Cu2InGaTe4 (space group I-42m, #121) by HSE06 -> computed max. energy gap near E_F 0.818 eV, computed HOMO-LUMO energy gap ΔE_HL 0.818 eV [lab value: Cu2InGaTe4 (alloy, I-42d): band gap 1.27 eV (film, optical absorption)]
Pt3Al (space group Pm-3m), Cd substituting for Al, 1 in 8 by r2SCAN -> D(E) averaged from about 0.4 eV below to about 0.4 eV above E_F 0.618 states/eV per atom
ScAgP2Se6 (space group P-31c, #163), two-dimensional structure, 2 layers thick by HISS -> computed energy band gap 3.03 eV
Sc4IrNiCu2 (space group R-3m, #166), Pt replacing Ni (PtNi), 1-in-4 replacement by v2-sregTM -> D(E) averaged from about 0.4 eV below to about 0.4 eV above E_F 0.665 states/eV per atom
Hf3ZrS7Te (space group Pm, #6) by r²SCAN+D3(BJ) -> lattice parameter a 6.368 Å, length of lattice vector b 3.677 Å, lattice parameter c 12.17 Å
YScAgZn (110) surface (space group F-43m, #216), 9.8 Å thick layer by AM05 (remark: doubtful: it includes the strain energy of another functional's geometry) -> γ_surf 1.33 J m-2
TlInSe (100) surface (space group C2/m, #12), 16.2 Å thick layer by r2SCAN -> mean nearest-neighbor separation 2.949 Å, slab thickness d between the centres of the outermost atoms 14.35 Å, smallest interatomic separation 2.836 Å
orthorhombic CsMnO4 (001) surface, 11.9 Å thick layer by HSE06 -> γ_surf 0.08 J m-2
BaLaGe2 (space group Cmcm, #63) by MACE-MPA-0 (machine-learned potential) -> enthalpy of formation -0.71 eV atom⁻¹
IrNi5 (100) surface (space group C2/m, #12), 15.0 Å thick layer by PBEsol+DMFT -> computed energy band gap 0.00 eV
orthorhombic BaPbO3, N replacing O (NO) (5-fold site), 1-in-18 replacement by r2SCAN -> lattice parameter a 6.076 Å, length of lattice vector b 8.565 Å, lattice parameter c 6.129 Å, mean distance between the dopant and its 2 nearest neighbours 2.222 Å, relative change in volume per atom 1.021 %
Ti12Al3CdP2 (space group P-6, #174) by rMS-RPBEl -> volume 16.7 Å³ per atom